Calculated properties

## chalcopyrite silver gallium selenide (space group I-42d)
DFT (PBEsol) results
lattice constant a: 5.916 Å
lattice constant c: 11.10 Å
density: 5.735 g/cm³
mean distance to the nearest neighbour: 2.469 Å
shortest distance from Ga to its first shell of neighbours: 2.426 Å
longest distance from Ga to its first shell of neighbours: 2.426 Å
experimental value: a = 5.985, c = 10.9 Å (chalcopyrite, 298 K), density 5.84 g/cm³ (chalcopyrite, X-ray)

## RuCoSnAl (space group P4mm), +2% biaxial strain in the (001) plane
DFT (PBE) results
lattice constant a: 3.162 Å
lattice constant c: 5.920 Å
density: 8.575 g/cm³
mean distance to the nearest neighbour: 2.653 Å
shortest distance from Ru to its first shell of neighbours: 2.641 Å
longest distance from Ru to its first shell of neighbours: 3.162 Å

## ZrSi3C2Ge2 (space group R3m), at 8 GPa
DFT (PBEsol) results
lattice constant a: 3.007 Å
lattice constant c: 42.88 Å
density: 5.114 g/cm³
mean distance to the nearest neighbour: 2.097 Å
shortest distance from Si to its first shell of neighbours: 1.821 Å
longest distance from Si to its first shell of neighbours: 2.616 Å

## Zr2TiN3 (space group C2/m), -1.6% uniaxial strain along [010]
DFT (PBE) results
lattice constant a: 16.59 Å
lattice constant b: 3.128 Å
lattice constant c: 5.518 Å
density: 6.703 g/cm³
mean distance to the nearest neighbour: 2.211 Å
shortest distance from N to its first shell of neighbours: 2.161 Å

## AlBNP (space group Cm), +1% uniaxial strain along [001]
r2SCAN meta-GGA results
lattice constant a: 12.19 Å
lattice constant b: 3.144 Å
lattice constant c: 5.125 Å
density: 2.846 g/cm³
mean distance to the nearest neighbour: 1.798 Å
shortest distance from B to its first shell of neighbours: 1.584 Å

## B2 IrAl (space group Pm-3m), at 4 GPa
r2SCAN meta-GGA results
lattice constant a: 2.979 Å
density: 13.77 g/cm³
mean distance to the nearest neighbour: 2.580 Å
shortest distance from Ir to its first shell of neighbours: 2.580 Å
longest distance from Ir to its first shell of neighbours: 2.580 Å
change in volume: -1.518 %
experimental value: IrAl (B2, Pm-3m) at ambient pressure: a = 2.977 Å; IrAl (Pm-3m) at ambient pressure: density 13.709 g/cm³ (X-ray)

## Sc2BiO4Cl (space group P4/mmm)
DFT (PBEsol) results
lattice constant a: 3.885 Å
lattice constant c: 9.240 Å
density: 4.743 g/cm³
mean distance to the nearest neighbour: 2.152 Å

## Ba2MgB6O12 (space group R-3)
DFT (PBE) results
lattice constant a: 7.151 Å
lattice constant c: 17.07 Å
density: 3.663 g/cm³
mean distance to the nearest neighbour: 1.531 Å
shortest distance from O to its first shell of neighbours: 1.330 Å
longest distance from O to its first shell of neighbours: 1.418 Å
experimental value: a = 7.094, c = 16.721 Å (293 K, diffraction)

## Pb2SnNbO6 (space group P4/mmm), at 9 GPa
DFT (PBEsol) results
lattice constant a: 4.006 Å
lattice constant c: 7.992 Å
density: 9.350 g/cm³
mean distance to the nearest neighbour: 2.153 Å
mean distance from the Nb site to its 6 nearest neighbours: 1.989 Å

## RuCoNiAl6 (space group P-3m1), -1% biaxial strain in the (0001) plane
DFT (PBEsol) results
lattice constant a: 3.980 Å
lattice constant c: 19.94 Å
density: 4.620 g/cm³
mean distance to the nearest neighbour: 2.440 Å
shortest distance from Ru to its first shell of neighbours: 2.471 Å
longest distance from Ru to its first shell of neighbours: 2.561 Å

## MoVS2Se2 (space group P3m1)
PBE+D3(BJ) results
lattice constant a: 3.213 Å
lattice constant c: 12.14 Å
density: 5.643 g/cm³
mean distance to the nearest neighbour: 2.413 Å
shortest distance from Mo to its first shell of neighbours: 2.401 Å
longest distance from Mo to its first shell of neighbours: 2.525 Å

## BaZrO2Se (space group P4/mmm), at 5 GPa
DFT (PBEsol) results
lattice constant a: 4.216 Å
lattice constant c: 5.186 Å
density: 6.117 g/cm³
mean distance to the nearest neighbour: 2.380 Å
shortest distance from Se to its first shell of neighbours: 2.593 Å
longest distance from Se to its first shell of neighbours: 2.593 Å